At the DFT (PBE) level, lithium hexafluorostannate (space group P3̄1m) (uniaxial ε_[112̄0] = +1%, ε_⊥ = 0) (remark: without LO-TO splitting) shows a highest Γ-point phonon frequency of 528 1/cm.
At the MACE-MPA-0 (machine-learned potential) level, Ta₂Nb₃As₅ (space group C2/m) (remark: without LO-TO splitting) shows a highest Γ-point phonon frequency of 237 1/cm.
At the PET-OMat-S (machine-learned potential) level, Ta₅Mo₃ (space group R32) (remark: without LO-TO splitting) shows a highest Γ-point phonon frequency of 243 1/cm.
According to MACE-MPA-0+D3(BJ) (machine-learned potential), LuYO₃ (space group P3m1) (at the lattice parameters of LaYO₃) (remark: without LO-TO splitting) has a highest Γ-point phonon frequency of 458 1/cm.
Measurements on unstrained WSe2 (P63/mmc) find a highest zone-centre phonon of 310 cm⁻¹ (resonant Raman scattering). At the optB88-vdW level, 2H-tungsten(IV) selenide ((0001) plane strained biaxially by -1%) (remark: without LO-TO splitting) shows a highest Γ-point phonon frequency of 298 1/cm.
According to EAM (force field), NiAg (space group R-3m) (remark: without LO-TO splitting) has a highest Γ-point phonon frequency of 225 1/cm.
At the PET-OMat-S (machine-learned potential) level, Ge3SSe2 (space group I4/mmm) (remark: without LO-TO splitting) shows a highest Γ-point phonon frequency of 165 1/cm.
Measurements on AgCl (Fm-3m) find a highest zone-centre phonon of 105 cm⁻¹ (290 K, far-infrared reflection). At the DFT (PBEsol) level, rock-salt AgCl (space group Fm-3m) (remark: without LO-TO splitting) shows a highest Γ-point phonon frequency of 117 1/cm.
According to MACE-MPA-0 (machine-learned potential), In₂GaAlSe₆ (space group R3) (remark: without LO-TO splitting) has a highest Γ-point phonon frequency of 233 1/cm.
According to DFT (r2SCAN), InGaPSb (space group Pmm2) (remark: without LO-TO splitting) has a highest Γ-point phonon frequency of 304 1/cm.
According to PET-OMat-S (machine-learned potential), TiAuAg₂ (space group P4/mmm) (remark: without LO-TO splitting) has a highest Γ-point phonon frequency of 190 1/cm.
According to rigid-ion Morse (force field), Si₂GeO₆ (space group C2) (remark: without LO-TO splitting) has a highest Γ-point phonon frequency of 1049 1/cm.
According to DFT (PBEsol), NaPF6 (space group Fm-3m) (remark: without LO-TO splitting) has a highest Γ-point phonon frequency of 808 1/cm.
At the MACE-MPA-0 (machine-learned potential) level, Ta2V2CN3 (space group P3m1) (remark: without LO-TO splitting) shows a highest Γ-point phonon frequency of 611 1/cm.
In the lab, ZrSiO4 (zircon, tetragonal, I41/amd) shows a highest zone-centre phonon of 1008 cm⁻¹ (Raman spectroscopy). At the AM05 level, zirconium(IV) silicate (space group F4̄3m) (remark: without LO-TO splitting) shows a highest Γ-point phonon frequency of 1047 1/cm.
In experiments on unstrained BaSe (Fm-3m), the highest zone-centre phonon is 100 cm⁻¹ (infrared reflection TO mode). At the MACE-MPA-0 (machine-learned potential) level, rock salt barium monoselenide (space group Fm3̄m) ((001) plane strained biaxially by +0.8%) (remark: without LO-TO splitting) shows a highest Γ-point phonon frequency of 109 1/cm.